Formula, Symmetry, System, Method, Mean atomic volume [Å³/atom], experiment
PdRhF6, R-3, -, r²SCAN, 12.2, -
orthorhombic Mg2SiS4, Pnma, -, r²SCAN, 23.9, -
BaThCl6, P-6, -, r²SCAN+rVV10, 28.3, -
orthorhombic TlYF6, Amm2, -, optB86b-vdW, 12.1, -
orthorhombic CaIr3Si2, Imma, -, r²SCAN, 16.1, -
hexagonal NaPt2CrO6, P63/mcm, -, r²SCAN+U, 13.9, -
orthorhombic La2SnTe3, Pccm, -, HSEsol, 30.4, -
SrNiRuB2, P4/nmm, -, r²SCAN, 15.5, -
tetragonal Ag2BaHg2O4, P4/nbm, -, PBE, 19.1, volume = 18.11 Å³/atom (diffraction)
tetragonal Nb2Rh2GaSb, I-42d, -, r²SCAN, 18.6, -
trigonal Ba3Hf2GeO9, P-3m1, -, r²SCAN, 13.6, -
cubic Si2O3Br2, I213, -, r²SCAN, 22.7, -
monoclinic CaNbVO6, Cm, -, r²SCAN, 13.0, -
orthorhombic NpCoSi2, Cmcm, -, r²SCAN, 16.3, -
hexagonal CaCo5, P6/mmm, -, r²SCAN, 14.0, -
tetragonal Cs2NiFeO4, I-4, -, r²SCAN+U, 18.1, -
cubic V2ReNi, Fm-3m, spin-unpolarized, r²SCAN, 12.9, -
CsTaSe3, P63mc, -, PBE, 32.7, -
SrHgBi, P-6m2, -, r²SCAN, 33.6, -
tetragonal KAuSn2Sb, I4mm, -, PBE, 29.7, -
orthorhombic W2CoNiSi2, Cmcm, spin-unpolarized, r²SCAN, 12.0, -
orthorhombic PdSn, Pnma, -, PBEsol, 18.9, volume = 18.74 Å³/atom (diffraction)
RbAsSeS, Cm, -, rev-vdW-DF2, 30.5, -
CsIrO4, Pbcm, -, r²SCAN, 15.4, -
monoclinic Tl2CuBeCl6, P21/m, -, r²SCAN+rVV10, 24.9, -
tetragonal Fe5Si2P, I4/mcm, -, r²SCAN, 11.5, -
orthorhombic NaLiTe, Pnma, -, HSEsol, 23.8, volume = 25.07 Å³/atom (diffraction)
Ge2AsTe, R-3m, -, r²SCAN+rVV10, 25.4, -
trigonal RbNaSb2O6, P-31m, -, r²SCAN+rVV10, 16.3, -
hexagonal CsLuSe2, P63/mmc, -, HSEsol, 30.2, -
orthorhombic LaCrO4F, Pnma, -, BEEF-vdW, 17.1, -
orthorhombic CuAlSnS4, Imma, -, r²SCAN, 19.0, -